Within r2SCAN+SOC, the neutral Ag_In defect in Ti2AgIn (P4mm, No. 99) (32-atom supercell) is found to have a density of electronic states g(E) within roughly 0.4 eV on either side of the Fermi level of 0.764 states/eV per atom.
Within r2SCAN, the neutral V_Sb defect (site 3 of 4) in ordered Sb2Te1.5Se1.5 (P1, No. 1) (30-atom simulation cell, with respect to the elemental phases) (remark: doubtful: it includes the strain energy of another functional's geometry) is found to have an E_form of 0.9 eV.
The (001) surface of CuTaS3 (Pnma) (11.7 Å film) was studied in PBEsol, where its electron affinity equals 5.2 eV.
Within PBEsol, a (111) film of La2MnGa6 (about 10 Å thick (on the ordered crystal's own axes)) is found to have a calculated E_gap of 0.0 eV.
ordered NaCl0.5Br0.5(11-20) (R-3m, No. 166) (film 4.0 angstroms in thickness) was studied in LDA, where its specific surface energy equals 0.4 J/m2.
Within PBE, Si substituting for P (site 1 of 2) in a sheet of AgP2BiS6 (1 in 6) (remark: doubtful) is found to have a total magnetization of the cell of 0.498 μ_B and a largest atomic spin magnetic moment of 0.039 μ_B.
Within AM05, willemite-II silicon nitride is found to have a calculated E_gap of 3.9 eV. In experiments on Si3N4 (amorphous), the band gap is 5.0 eV (stoichiometric).
The (010) surface of Ir5CoAl6 (Cmmm) (6.4 Å film) was studied in PBE, where its magnetic moment per atom equals 0.1 μ_B/atom.
The neutral Ti_Hf defect in Hf2Ti2CN3 (R-3m, No. 166) (32-atom supercell) was studied in optB88-vdW, where its density of electronic states g(E) within roughly 0.4 eV on either side of the Fermi level equals 0.322 states/eV per atom.
Within PBE+D3, CuPt-ordered GaP0.5As0.5 (remark: doubtful: it includes the strain energy of another functional's geometry) is found to have a heat of formation of -0.4 eV atom⁻¹.
Within PBEsol, AgCu6 (C2/m, No. 12) is found to have a heat of formation of 0.0 eV atom⁻¹.
Within HSE06, TiCo5In2N2 (I4/mmm, No. 139) is found to have a largest atomic spin magnetic moment of 1.397 μ_B.
Within PBEsol, ordered Ta0.5Nb0.5C(110) (P4/mmm, No. 123) (film 6.7 angstroms in thickness) is found to have an electron work function of 3.6 eV.
Within PBE, NbCo2Al(110) (P4/mmm, No. 123) (film 4.0 angstroms in thickness) is found to have a mean NN distance of 2.476 Å, an extent of the slab's atomic coordinates along the surface normal of 2.355 Å and a minimum interatomic distance of 2.459 Å.
Within MACE-MPA-0 (machine-learned potential), HfSnSi2O8 (P-1, No. 2) is found to have a transverse elastic wave velocity in the polycrystal of 4.372 km s⁻¹ and a Debye temperature from elastic wave velocities of 669.2 K.
Within PBEsol, LiCrPBr (P3m1, No. 156) is found to have an effective mass of electrons of 1.11 m₀.
The neutral O_i defect in HfZrMo2Si2 (Pmc21, No. 26) (24-atom supercell) was studied in rev-vdW-DF2+U, where its density of electronic states g(E) within roughly 0.4 eV on either side of the Fermi level equals 0.418 states/eV per atom.
Within r2SCAN, a freestanding sheet of ZrSeTe (P3m1, No. 156) (3-layer stack) is found to have a density of electronic states g(E) within roughly 0.2 eV on either side of the Fermi level of 0.180 states/eV per atom.
LiMgFe4O8 (F-43m, No. 216) was studied in PBEsol+U (remark: not the ground state), where its magnetic moment per atom equals 1.4 μ_B/atom.
ordered Hf0.5Zr0.5O2(010) (Pmmn, No. 59) (film 5.4 angstroms in thickness) was studied in HSE06@PBE, where its calculated smallest valence-to-conduction band gap at the same k-point equals 4.310 eV.
Within r2SCAN, a freestanding sheet of ordered Hf0.8Zr0.2Se2 (C2/m, No. 12) (1 ML) is found to have a calculated smallest valence-to-conduction band gap at the same k-point of 1.604 eV.
CsRbGeF6(110) (F-43m, No. 216) (film 12.7 angstroms in thickness) was studied in PBE, where its specific surface energy equals 0.1 J/m2.
Within r2SCAN, YMn6SnSi3Ge2 (P-6m2, No. 187) is found to have a magnetic moment per atom of 1.0 μ_B/atom.
The Cu_Si defect (next to 1 Ni, 5 Pt and 2 Si) in Pt3NiSi4 (P21/m, No. 11) (with 6.25% copper) was studied in r2SCAN, where its density of electronic states g(E) within roughly 0.4 eV on either side of the Fermi level equals 0.230 states/eV per atom.
niobium metal(111) (film 13.2 angstroms in thickness) was studied in PET-MAD-S 1.6 (machine-learned potential), where its specific surface energy equals 2.6 J/m2. Experimentally, Nb (Im-3m) has a mean surface energy of 2.1 J/m² (high temperature, printed temperature unit doubtful).
Within WC, chromium metal(111) (Im-3m, No. 229) (film 6.5 angstroms in thickness) is found to have a density of electronic states g(E) within roughly 0.2 eV on either side of the Fermi level of 1.322 states/eV per atom.
The Cu_Co defect (4-fold site) in Co5O8 (F-43m, No. 216) (sublattice concentration 1/10) was studied in PBEsol, where its cell parameter a equals 7.936 Å, its average of the 4 shortest interatomic distances from the doping site equals 1.922 Å and its volume change per atom equals 0.311 %.
Within PBEsol, InAlO3(10-10) (P63/mmc, No. 194) (film 8.5 angstroms in thickness) is found to have an E_vac − E_VBM of 5.8 eV.
The (001) surface of Mg2ZnO3 (C2/m) (5.7 Å film) was studied in vdW-DF-C09 (remark: doubtful: it includes the strain energy of another functional's geometry), where its specific surface energy equals 1.9 J/m2.
Within PBE, the Zn_Ga defect in spinel cadmium gallate (Fd-3m, No. 227) (sublattice concentration 1/8) is found to have a ΔE_sub of 2.7 eV.
Within PBE, Zr3GeO8 (I-42m) is found to have a cell parameter a of 5.049 Å, a unit-cell parameter c of 10.58 Å, a ρ_calc of 5.838 g/cm3, a mean NN distance of 1.962 Å and a mean nearest-neighbour (NN) distance of zirconium for a coordination number of 4 of 2.106 Å. In the lab, it shows a = 5.005, c = 10.55 Å (neutron diffraction).
Within PET-MAD-S 1.6 (machine-learned potential), beta-tin(II) fluoride (P212121, No. 19) is found to have an atomic volume of 18 Å^3/atom. As measured, it has a volume of 18.11 Å³/atom (diffraction).